We ran RPBE on chalcopyrite AgInS₂ and found that its formation energy per atom is -0.4 eV atom⁻¹.
When RhSi (space group P21/c) (on the r2SCAN structure) is calculated with RPA, the formation energy per atom is -0.8 eV atom⁻¹. When RhSi (P213) is measured, the formation enthalpy is -122.17 kJ/mol.
When Co3S4 (space group Fd-3m) is calculated with r2SCANh, the formation energy per atom is -0.6 eV atom⁻¹. Experimentally, it has a formation enthalpy of -359.2 kJ/mol, or -0.5318 eV/atom (298 K).
When Th3P4-type La₃Se₄ is calculated with HSEsol, the formation energy per atom is -2.3 eV atom⁻¹. In experiments on it, the formation enthalpy is -1340 kJ/mol, or -1.984 eV/atom (298 K).